First-principles data

Within BEEF-vdW, UPt2Sn (#194) (+2.4% (0001) biaxial strain) is found to have a total magnetic moment per atom of 0.58 μB/atom.
TiSiO4 (Cmmm) was studied in DFT-PBEsol, where its calculated energy gap equals 1.05 eV.
Ag2MgSiO4 (#82) (P = 2 GPa) was studied in WC, where its me* equals 0.35 m0.
Within r²SCAN+D3(BJ)-ATM, Ca2Sc3S6 (#12) is found to have an E_form of -2.40 eV/atom.
Within DFT-r2SCAN, NaBaZnBi (#216) is found to have a calculated energy gap of 0.76 eV.
Within DFT-r2SCAN, ZnSnBr6 (#148) is found to have an atomic volume of 28.2 A^3/atom.
CS2 (#164) was studied in rev-vdW-DF2, where its atomic volume equals 14.1 A^3/atom.
Within r²SCAN+D3(BJ), C26H18Se2 (P-1) (at 1 GPa) is found to have a largest Se–ligand distance in the first coordination shell of 1.932 Å and a relative volume variation of -6.902 %.
Within r²SCAN+rVV10, Ga6AlPSb6 (#44) (-2% (001) biaxial strain) (remark: doubtful) is found to have a me* of 0.28 m0.
ordered KSbTe0.5Se1.5 (#1) was studied in B3LYP, where its calculated direct band gap equals 2.319 eV.
Within optB86b-vdW, FeN (#139) is found to have an atomic volume of 8.3 A^3/atom. Experiment gives FeN (F-43m) a volume of 9.99 Å³/atom (diffraction).
Within DFT-r2SCAN, Ag2Cr2TiSe6 (#162) (remark: doubtful: it includes the strain energy of another functional's geometry) is found to have an E_form of -0.74 eV/atom.